Simulation summary

r2SCAN meta-GGA predicts that Sc3Si5 (P-62m, No. 189) has an E_form of -0.63 eV per atom. As measured, Sc3Si5 (AlB2 type, P6/mmm) has a formation enthalpy of -569 kJ/mol, or -0.737 eV/atom (298 K).

band alignment in G0W0 (on r2SCAN's bands) predicts that the (100) surface of Ge2SeS (P21/m) has an IP (G0W0) of 5.49 eV and a G0W0 electron affinity of the most stable surface of 3.77 eV. Measurements on Ge2SeS (alloy, Pnma) find an ionisation energy of 5.6 eV (XPS).

r2SCAN meta-GGA predicts that Ni31Ge6Si6 (P321, No. 150) has a cell volume per atom of 11.0 A^3/atom.

r2SCAN meta-GGA predicts that BeZnGa6As8 (F-43m, No. 216) has an E_form of -0.34 eV per atom.

Our DFT code (PBEsol) predicts that Si: the Si(001) surface with 1 Al, 2 O and 1 H added, structure a3cc2f has an energy change from the start of -0.94 eV.

r2SCAN meta-GGA predicts that Ti2Mo5S13 (P6_3/m, No. 176) has a ρ_calc of 4.57 g/cc, a formation energy with respect to competing phases of 69 meV per atom, an E_coh of 4.87 eV per atom and an electronic density of states at the Fermi level N(EF) of 0.29 per eV per atom.

DFT (PBE) predicts that MoAlB(1 3 0) surface (Cmcm, No. 63) has a surface energy γ of 0.62 J/m^2.

a learned potential, on a structure that the potential relaxed and DFT didn't predicts that ScSbSiO6 (P312, No. 149) has a MLIP-relaxed volume (no DFT relaxation) of 10.38 A^3/atom, an E_f (MLIP energy and geometry, not DFT-relaxed) of -2.767 eV per atom and a ML-potential decomposition energy (negative if stable, structure relaxed by the potential and not by DFT) of 77 meV per atom.

VASP (mBJ) gives a 1-µm-thick Al3InAs4 layer doped at 1 × 10¹⁵ cm⁻³ (remark: an upper limit) a log10 of the tunneling current density at breakdown of -20 A/cm².

r2SCAN meta-GGA gives ReGa2Ge (P4_2/mnm, No. 136) an E_form of -0.08 eV per atom.

optB86b-vdW predicts that NdTe2Se (Cmcm, No. 63) (remark: 4f moments left out) has a total magnetic moment per atom of 0.00 μB/atom.

r2SCAN meta-GGA predicts that D022 NbPd3 has a total magnetic moment per atom of 0.00 μB/atom.

RPBE predicts that the (0001) surface of PtBi2 (P-3m1) has a DFT (RPBE) adsorption energy for H* of 0.51 eV, a ΔE_ads(CO) at the RPBE level of 0.01 eV and a RPBE adsorption energy of H relative to that of CO of 0.50 eV.

r2SCAN meta-GGA gives Er3Pt2(10-10) surface (P-3m1, No. 164) a surface energy γ of 1.21 J/m^2.

r2SCAN meta-GGA gives Rb3MgH5 (P4/mmm, No. 123) an E_form of -0.31 eV per atom.

r2SCAN meta-GGA gives Ca3Pr3Mg4Pd12 (R3m, No. 160) (remark: 4f levels left out) a calculated VBM–CBM gap of 0.00 eV.

RPBE predicts that RhGeP(0 0 1) surface (P2_1/c, No. 14) has a DFT (RPBE) adsorption energy for C* of 3.03 eV, a ΔE_ads(CH3) at the RPBE level of 0.16 eV and a RPBE adsorption energy of C relative to that of CH3 of 2.87 eV.

r2SCAN ΔSCF with a full core hole gives the Si–NH–Si(O)(O) dimer functionalized with H3C– (left) and –CH3 (right) at +2% applied strain an O 1s core-level shift of -0.62 eV and a Si 2p chemical shift for the right-hand atom of 2.66 eV.

r2SCAN meta-GGA predicts that Mg3Pd13Sb2 (P4/mmm) has a cell volume per atom of 16.5 A^3/atom.

r2SCAN+rVV10 gives ThCr2Si2-type BaZn2As2 a cell volume per atom of 22.6 A^3/atom. Experiment gives BaZn2As2 (Pnma) a volume of 23.19 Å³/atom (diffraction).

r2SCAN meta-GGA predicts that La2OsSiAs (P4/nmm, No. 129) has an E_form of -1.14 eV per atom.

r2SCAN meta-GGA gives CuS2(1 0 1) surface (Pnnm, No. 58) a surface energy γ of 0.29 J/m^2.

DFT (PBE) gives the dimer with the H–Si(NH)–O–Si–Cl bonding configuration a combined strain and steric hindrance energy of 0.99 eV per dimer and an ionization potential of 5.15 eV.

HSE06 hybrid DFT predicts that ZnCrO4 (Cmcm, No. 63) has a calculated VBM–CBM gap of 3.34 eV.

DFT (PBEsol) predicts that AlGaP2/GaP (anion first, ε = +1.4% in GaP) has an absolute value of the barrier strain of 1.10 %.

r2SCAN meta-GGA gives KSbF6 (R-3, No. 148) a high-frequency dielectric constant ε∞ (r2SCAN) of 2.01.

r2SCAN meta-GGA gives LiMgPd (Cmmm, No. 65) a total magnetic moment per atom of 0.00 μB/atom.

r2SCAN+rVV10 predicts that CsZr2P3(0001) surface (P-3m1, No. 164) (alternate slab termination) has a surface energy γ of 1.07 J/m^2.

HSE06 hybrid DFT gives wurtzite LaN a calculated smallest direct gap of 2.34 eV.

r2SCAN meta-GGA predicts that ScW2B6 (P6/mmm, No. 191) has an E_form of -0.47 eV per atom.

HSE06 hybrid DFT predicts that ZnPoO3 (R3c, No. 161) has a calculated smallest direct gap of 4.46 eV.

the study of a defect (r2SCAN+rVV10, against HSE06's band edges, with one trapped carrier's self-interaction removed) gives a phosphorus substitutional on sulfur (PS) in InGaS3 (Cmc2_1, No. 36) a formation energy of the defect with the Fermi level at mid-gap, under growth conditions that favour it of 1.28 eV, an acceptor-related photoluminescence band maximum ħω_max of 1.16 eV and a classical capture barrier of 0.70 eV.